compound & symmetry & system & observed & functional & remark & result \\
\hline
(001) PbCl2-type barium dichloride surface & - & 18.7 Å thick film & - & PBE+D3 & doubtful: it includes the strain energy of another functional's geometry & surface energy σ 0.37 J/m² \\
ZrTiNbN$_3$ & Imm2, orthorhombic & - & - & SevenNet-0 (machine-learned potential) & - & B$_0$ 282 GPa \\
spinel trisilicon tetranitride & - & point defect Ge$_\text{Si}$ (4-fold site), site fraction 1/12 & - & DFT-PBE & - & lattice constant a 7.829 Å; average of the 4 shortest interatomic distances from the doping site 1.866 Å; volumetric strain based on volume per atom 1.584 % \\
aluminium nitride (AlN) & F-43m, cubic & neutral point defect N$_\text{i}$, cell size N$_{atoms}$ = 54 & - & DFT (r2SCAN) & doubtful & M$_{tot}$ per cell 1 μB \\
LiMnF$_3$ & R-3, rhombohedral & - & - & DFT (r2SCAN) & - & maximum site-projected spin moment 4.596 μB \\
niobium oxydiiodide (NbOI$_2$) & P1, triclinic & - & NbOI2 (C2): optical gap 1.74 eV (nanostructure, 100 nm, optical absorption) & r2SCAN0 & - & computed width of the largest electronic gap close to E$_F$ 2.761 eV; computed energy separation between the highest filled and lowest empty states 2.761 eV \\
(010) Ni$_3$Te$_2$ surface & P2$_1$/m, monoclinic & 7.5 Å thick film & - & DFT-PBE & - & electronic DOS in a window of about ±0.2 eV centered on the Fermi energy 1.029 states/eV per atom \\
HfPtSe$_4$ & - & free-standing 2D crystal & - & PW91 & - & valence band maximum below the vacuum level 5.33 eV \\
beta-GaS & P63/mmc & sheet, 4 layers & - & r2SCAN+D3(BJ)-ATM & - & electron affinity (EA) 3.85 eV \\
WNbS$_4$ & - & free-standing 2D crystal & - & DFT (LDA) & - & lattice constant a 3.208 Å; unit-cell parameter b 5.566 Å; mean NN distance 2.395 Å; thickness between the outermost atoms 3.111 Å; Nb–neighbour distance averaged over the 6 closest atoms 2.428 Å \\
ordered Mg$_{0.5}$Zn$_{0.5}$SiN$_2$ & P2/m, monoclinic & - & - & PBE0 & - & computed electronic band gap 4.41 eV \\
Ir2ZnB2 & I4/mmm & (101) surface, 8.6 Å film & - & DFT-PBEsol & - & surface energy σ 2.54 J/m² \\